Computed values

PET-OMAD-S (machine-learned potential) gives Ga2InSbAs2 [P3m1, trigonal] an atomic volume of 27 Å3/atom.

PET-OMAD-S (machine-learned potential) gives ordered In0.25Ga0.5Al0.25Sb [Pmm2, orthorhombic] (uniaxially strained by -0.5% along [100]) an atomic volume of 30 Å3/atom.

Experiment gives AlN (P63mc) a volume of 10.43 Å³/atom (diffraction). WC predicts that wurtzite aluminum nitride [P6_3mc, hexagonal] has an atomic volume of 11 Å3/atom.

PET-OMAD-S (machine-learned potential) predicts that PdAu3Sn [P3m1] (-1.5% biaxial strain in the (0001) plane) has an atomic volume of 19 Å3/atom.

LDA predicts that Cd3Zn3STe5 [Cm] (-1% biaxial strain in the (001) plane) has an atomic volume of 28 Å3/atom.

SevenNet-0 (machine-learned potential) gives PdIrSi2 [Pmn2_1, orthorhombic] (remark: doubtful: it relaxed to a cell whose proportions differ from the given one's by over 8%) an atomic volume of 15 Å3/atom.

MACE-MPA-0 (machine-learned potential) predicts that RuPdGe2 [P21] (+1.2% biaxial strain in the (001) plane) has an atomic volume of 15 Å3/atom.

In the lab, SnNi (P63/mmc) shows a volume of 18.18 Å³/atom (diffraction). r2SCAN predicts that SnNi [Pm-3m, cubic] has an atomic volume of 16 Å3/atom.

GFN1-xTB (tight binding) gives Al2Ga4PAs5 [Cm, monoclinic] (+1.5% (100) biaxial strain) an atomic volume of 23 Å3/atom.

In the lab, NiCO3 (R-3c) shows a volume of 9.05 Å³/atom (diffraction). PBE predicts that gaspéite (nickel carbonate) (NM calculation) has an atomic volume of 9 Å3/atom.

PBE gives GePSe3 [P2_1/c, monoclinic] an atomic volume of 26 Å3/atom.

vdW-DF-cx predicts that TaTiGe2Si2 [C2, monoclinic] has an atomic volume of 15 Å3/atom.